Simulation summary

TPSS run on TlNiInF6 (P312, no. 149), lattice fixed to that of TlNiGaF6 finished: theoretical E_gap = 2.36 eV
rev-vdW-DF2 run on Mo2VReTe8 (Imm2), -1% biaxial strain in the (010) plane finished: theoretical E_gap = 0.60 eV
hybrid DFT (HSE06) run on Mg5Se4Te (R3m, no. 160) finished: theoretical E_gap = 2.39 eV
DFT (r2SCAN) run on Ti6CoBi (Pm-3), at 6 GPa finished: theoretical E_gap = 0.00 eV
RS-DDH run on wurtzite InP (P63mc) finished: theoretical E_gap = 1.22 eV [experiment: InP (P63mc): band gap 1.42 eV (nanostructure, 300 K, photoluminescence)]
hybrid DFT (HSE06) run on Hf6ZrTiN2 (P4/mmm, no. 123) finished: theoretical E_gap = 0.00 eV
TASK run on U2Ni2In (P4/mbm) finished: theoretical E_gap = 0.00 eV
hybrid DFT (HSE06) run on Mg2YSbO6 (R3, no. 146), shear strain of +1.2% between the [0001] and [1-100] directions finished: theoretical E_gap = 5.35 eV
B1WC run on Na2PbI4 (P2/m) finished: theoretical E_gap = 3.25 eV
optPBE-vdW run on Mo2NbW8 (C2/m), at 6 GPa finished: theoretical E_gap = 0.00 eV
TASK run on Lu2TaNbO8 (P2, no. 3), lattice fixed to that of Gd2TaNbO8 finished: theoretical E_gap = 4.53 eV
DFT (LDA) run on InSn2 (I4/mmm, no. 139) finished: theoretical E_gap = 0.00 eV
hybrid DFT (HSE06) run on Ni3In (I4/mmm, no. 139) finished: theoretical E_gap = 0.00 eV [experiment: Ni3In (P63/mmc): band gap 0 eV (a metal, no gap)]
hybrid DFT (HSE06) run on Fe2PtAl3 (P4/mmm, no. 123), [100] axis strained uniaxially by +1% finished: theoretical E_gap = 0.00 eV
DFT-PBEsol run on ZrPd2Cu (I4/mmm, no. 139), (110) biaxial strain, ε = -1.5% finished: theoretical E_gap = 0.00 eV
hybrid DFT (HSE06) run on TaMo6 (R-3m, no. 166) finished: theoretical E_gap = 0.00 eV
vdW-DF-C09 run on CaPdP (P63/mmc), +2% biaxial strain in the (10-10) plane finished: theoretical E_gap = 0.00 eV
hybrid DFT (HSE06) run on MnHgF2 (C2/m), +1% biaxial strain in the (001) plane finished: theoretical E_gap = 0.82 eV
HSE06+D3 run on BiSb3S2Se2Te2 (Pm, no. 6), uniaxial [100] strain of -3.6%, laterally clamped finished: theoretical E_gap = 0.63 eV
GW (G0W0@r2SCAN) run on 2H-YCuO2 (P63/mmc, no. 194), (0001) biaxial strain, ε = -4.5% finished: theoretical E_gap = 3.58 eV [experiment: unstrained YCuO2 (phase not stated): optical gap 3.5 eV]
r2SCAN-L run on SiGe (P-4m2, no. 115) finished: theoretical E_gap = 0.61 eV [experiment: Si0.5Ge0.5 (alloy, amorphous): optical gap 1.43 eV (film, hydrogenated a-Si,Ge:H, about 50 at.% Ge, magnetron sputtered, Tauc plot)]
DFT-PBEsol run on Na2MgSnCl6 (R3, no. 146) finished: theoretical E_gap = 3.53 eV
WC run on Hf2ZrTiO8 (Pm) finished: theoretical E_gap = 3.49 eV
AM05 run on tetragonal calcium titanium trioxide perovskite, (001) biaxial strain, ε = -3% finished: theoretical E_gap = 2.31 eV [experiment: unstrained CaTiO3 (Pnma): band gap 3.2 eV (powder, 295 K, UV-vis absorption)]
r2SCAN-L run on copper germanium sulphide (Imm2, no. 44), at 5 GPa finished: theoretical E_gap = 0.00 eV [experiment: Cu2GeS3 (Cc) at ambient pressure: band gap 1.65 eV (powder, 295 K, quantum-efficiency edge)]
TM run on Fe4Sb4Se3S (P1, no. 1), at 10 GPa finished: theoretical E_gap = 0.71 eV
DFT (LDA) run on Na2La2BiCl5 (I4/mmm, no. 139) (remark: doubtful: the gap is so narrow that the bands may be crossed or inverted) finished: theoretical E_gap = 0.04 eV
HSE06+D3 run on elemental sulfur (P21/c, no. 14), [001] axis strained uniaxially by -2.4% (remark: doubtful: the k-points may have missed a band edge, or a crossing of bands) finished: theoretical E_gap = 3.53 eV [experiment: unstrained S (Fddd): band gap 2.6 eV (300 K)]
DFT-PBEsol run on In3Al2P5 (R3m), -2% biaxial strain in the (11-20) plane finished: theoretical E_gap = 0.80 eV [experiment: In3Al2P5 (alloy, P63mc): band gap 2.23 eV (nanostructure, 300 K, photoluminescence)]
HSE12 run on indium sesquitelluride (Cmc21, no. 36), (001) biaxial strain, ε = +1% finished: theoretical E_gap = 1.01 eV [experiment: unstrained In2Te3 (α, F-43m): band gap 1.1 eV (298 K)]
hybrid DFT (HSE06) run on Cs3Na6SbAs2O12 (I222), +3% shear strain between [010] and [001] finished: theoretical E_gap = 4.63 eV
DFT-PBEsol run on Na5HCl4 (I4/mmm) finished: theoretical E_gap = 3.49 eV